Simulation summary

Crystal & Symmetry & Case & Functional & Remark & Result & lab value \\
\hline
GaInPAs & P3m1, trigonal & - & GGA-PBEsol & - & lattice parameter a 4.062 Å; c-axis lattice parameter 20.14 Å; density 5.027 g/cm3; mean nearest-neighbor separation 2.453 Å & - \\
wurtzite CdS & P63mc & +3% biaxial strain in the (0001) plane & LDA & - & volume 24.3 Å³/atom & unstrained CdS (P63mc): volume 25.12 Å³/atom (diffraction) \\
WSe2 & - & sheet, -0.5% biaxial strain in its plane & WC & - & effective mass of electrons 0.33 mₑ & - \\
titanium(IV) oxide (TiO$_2$) & P4$_2$/nmc, tetragonal & - & GW (G0W0@LDA) & - & calculated minimum direct band gap 3.907 eV & TiO2 (anatase, I41/amd): smallest direct gap 3.98 eV (experiment quoted from earlier work) \\
PbCrSi (lead chromium silicide) & C2, monoclinic & - & SCAN & - & total magnetic moment per atom 0.98 Bohr magnetons per atom & - \\
CdHgZnTe$_3$ (cadmium mercury zinc telluride) & Imm2, orthorhombic & +3% biaxial strain in the (001) plane & GGA-PBEsol & - & volume 32.5 Å³/atom & - \\
Fe2PI & R-3m & - & AM05 & - & N(E) within ~0.2 eV of E$_F$ 0.983 states/eV per atom; avg. Fermi velocity v$_F$ 1.989 10⁵ m/s; DOS spin polarization near E$_F$ -47.10 %; maximum local spin moment 1.019 μ_B & - \\
La$_3$ScO$_6$ (lanthanum scandium oxide) & R3, rhombohedral & - & SevenNet-l3i5 (machine-learned potential) & - & elastic modulus C$_{44}$ 42.78 GPa; Poisson's ratio ν$_H$ in the Hill approximation 0.322; speed of sound (longitudinal, polycrystalline) 5.404 km s⁻¹; polycrystalline transverse sound velocity 2.768 km s⁻¹; θ$_D$ from elastic constants 366.4 K & - \\
Cs3BrI2 & I4/mmm & - & r²SCAN & - & formation enthalpy -1.97 eV per atom & - \\
Na$_4$VCr$_3$O$_8$ (sodium vanadium chromium oxide) & C2/m, monoclinic & - & PBE+U & - & total magnetic moment per atom 0.06 Bohr magnetons per atom & - \\
Nb8Ni2AlSi & P422 & - & GGA-PBE & - & N(E) within ~0.4 eV of E$_F$ 0.873 states/eV per atom & - \\
Au2PbCO & Amm2 & - & GGA-PBEsol & doubtful & N(E) within ~0.2 eV of E$_F$ 0.327 states/eV per atom & - \\
TiLaO$_2$S & P4/mmm, tetragonal & - & GGA-PBE & - & lattice parameter a 4.001 Å; c-axis lattice parameter 4.800 Å; density 5.422 g/cm3; mean nearest-neighbor separation 2.246 Å & - \\
rhombohedral vanadium trioxide & - & +2% uniaxial strain along [1-100], other dimensions held & GGA-PBE & - & calculated energy band gap 0.00 eV & unstrained V2O3 (monoclinic, antiferromagnetic insulator, C2/c): band gap 0.75 eV (single crystal, optical conductivity) \\
zirconium orthogermanate (ZrGeO$_4$) & C2/m, monoclinic & - & MACE-MPA-0 (machine-learned potential) & - & bulk modulus B 128 GPa & ZrGeO4 (I41/a): bulk modulus 238 GPa \\
ZrMn & Cmmm & on the lattice of NbMn & GGA-PBE & - & mean nearest-neighbor separation 2.583 Å; ⟨d⟩ from the Zr site to its 14 NNs 2.850 Å & - \\
B27 iron monoboride & - & - & r²SCAN & doubtful: it includes the strain energy of another functional's geometry & formation enthalpy 0.24 eV per atom & formation enthalpy -71.2 kJ/mol (powder, 298 K) \\
intermetallic TiTaRu$_2$ & Fm-3m, cubic & - & revPBE & doubtful & N(E) within ~0.2 eV of E$_F$ 0.891 states/eV per atom & - \\
HfTa$_3$NbC$_5$ (hafnium tantalum niobium carbide) & I4mm, tetragonal & - & SevenNet-l3i5 (machine-learned potential) & - & formation enthalpy -0.70 eV per atom & - \\
ilmenite-type ZnGeO3 & R-3 & - & PET-OMat-S (machine-learned potential) & - & volume 10.3 Å³/atom & - \\
WZn$_6$TeN$_8$ & Pm, monoclinic & -2.4% uniaxial strain along [001] & GGA-PBEsol & - & volume 12.2 Å³/atom & - \\
germanium carbide (GeC) & Cm, monoclinic & - & GFN1-xTB (tight binding) & - & N(E) within ~0.2 eV of E$_F$ 0.243 states/eV per atom & - \\
sphalerite (zinc(II) sulfide) & - & - & LDA & - & formation enthalpy -0.88 eV per atom & formation enthalpy -202.9 kJ/mol (sphalerite, 298 K) \\
RuSi$_2$ (ruthenium silicide) & Fm-3m, cubic & on the lattice of NiSi2 & MACE-MPA-0 (machine-learned potential) & - & lowest zone-center optical phonon frequency (negative if imaginary) 332.6 cm-1 & - \\
intermetallic CaAg & Cmcm, orthorhombic & -0.5% biaxial strain in the (001) plane & GGA-PBE & - & N(E) within ~0.2 eV of E$_F$ 0.595 states/eV per atom; avg. Fermi velocity v$_F$ 5.579 10⁵ m/s; elastic strain energy 0.309 meV/atom; direction-averaged in-plane stress σ$_{ip}$ (positive for tension) -0.259 GPa & - \\
silicon(IV) oxide (SiO$_2$) & I4/mmm, tetragonal & at 9 GPa & HSE06@PBE & - & calculated energy band gap 7.18 eV & SiO2 (quartz, P3121) at ambient pressure: band gap 9.0 eV (approximate) \\
intermetallic MnCoNi$_6$ & P4/mmm, tetragonal & +1.5% uniaxial strain along [001] & GGA-PBE & - & N(E) within ~0.2 eV of E$_F$ 1.153 states/eV per atom; DOS spin polarization near E$_F$ -65.91 %; maximum local spin moment 3.381 μ_B; elastic strain energy 1.328 meV/atom; σ$_{uniaxial}$ (tensile > 0) 2.357 GPa & - \\
GeBiSbTe4 & R-3m & - & rVV10 & - & volume 33.2 Å³/atom & - \\
rutile MgF2 & P42/mnm & -1.2% biaxial strain in the (001) plane & PET-OMAD-S+D3(BJ) (machine-learned potential) & - & elastic strain energy 1.896 meV/atom; direction-averaged in-plane stress σ$_{ip}$ (positive for tension) -2.392 GPa & - \\
Hf$_3$SiO$_8$ & P-43m, cubic & on the lattice of Hf3TiO8 & MACE-MPA-0+D3(BJ) (machine-learned potential) & - & bulk modulus B 222 GPa & - \\
beta-titanous chloride & - & - & GGA-PBE & doubtful: it includes the strain energy of another functional's geometry & formation enthalpy -1.65 eV per atom & TiCl3 (R-3): formation enthalpy -721.3 kJ/mol (powder, 298.15 K, solution calorimetry combined with heat of formation of TiCl4(liq)) \\
InAl2 & I4/mmm & - & GGA-PBEsol & - & lattice parameter a 3.042 Å; c-axis lattice parameter 12.57 Å; density 4.818 g/cm3; mean nearest-neighbor separation 2.887 Å; minimum first-shell coordination distance d$_{min}$ of In 3.042 Å; maximum distance from In to its first-shell neighbors 3.105 Å & - \\